Calculated properties

C₆H₅BrN₂ (space group No. 2) | r2SCAN+D3(BJ) | volume per atom: 12.1 A^3/atom
SrRh4P3 (space group P4/mmm) | PBEsol | bulk modulus B_0: 125 GPa
NiCoCr₆Nb₂Ta₂ (space group No. 10) | HSEsol | near-Fermi-level density of states (DOS, window half-width ≈ 0.4 eV): 0.808 states/eV per atom
RuFeK₂O₆ (space group No. 160), -1.5% uniaxial strain along [0001], other dimensions held | HSE06 | largest on-site spin moment: 1.894 μB
Bi (space group No. 62) | LDA (remark: doubtful) | calculated energy gap: 0.00 eV [expt.: Bi (phase not stated): band gap = 0.8 eV (monolayer, planar honeycomb bonded to SiC(0001), topologically nontrivial gap)]
C₇H₃F₂N (space group No. 11), at 3 GPa | mBJ | calculated minimum vertical band gap: 3.533 eV
ordered InSe₀.₅S₀.₅ (space group No. 8) | PET-OMat-S+D3(BJ) (machine-learned potential) (remark: doubtful: it relaxed to a cell whose proportions differ from the given one's by over 8%) | bulk modulus B_0: 35 GPa
Sn₈PtNi₇ (space group No. 164), -2.25% uniaxial strain along [1-100] | r2SCAN | near-Fermi-level density of states (DOS, window half-width ≈ 0.4 eV): 0.435 states/eV per atom | E_strain: 3.139 meV per atom | uniaxial normal stress (compression negative): -2.654 GPa
YCo2P2 (space group I4/mmm) | r2SCAN | aggregate compressional wave velocity V_P: 6.830 km/s | S-wave velocity of the polycrystalline material: 4.139 km/s | elastic Debye temperature θ_D: 568.4 K
C₅H₈N₄O₄ (space group No. 9) | HSE06+D3(BJ) | calculated energy gap: 5.04 eV
Ir₂FeHf (space group No. 123) | mTASK | magnetization M: 0.79 μB per atom
Rb2CuCrI6 (space group P-3m1) | SevenNet-l3i5 (machine-learned potential) | volume per atom: 39.0 A^3/atom
tetragonal SrSnO3 (space group I4/mcm), at 6 GPa | PET-OMat-S (machine-learned potential) | volume per atom: 13.2 A^3/atom [expt.: SrSnO3 (Pnma) at ambient pressure: volume = 13.13 Å³/atom (diffraction)]
Hf2FeIr2NiAl2 (space group P-4m2) | r2SCAN | enthalpy of formation: -0.78 eV per atom
Mo₁₃W₂Ta (space group No. 123) | r2SCAN (remark: doubtful) | near-Fermi-level density of states (DOS, window half-width ≈ 0.4 eV): 0.540 states/eV per atom
Zn₃Hg₄Te₇ (space group No. 160), R3m order with 29% unlike pairs | PET-OMAD-S (machine-learned potential) | volume per atom: 31.7 A^3/atom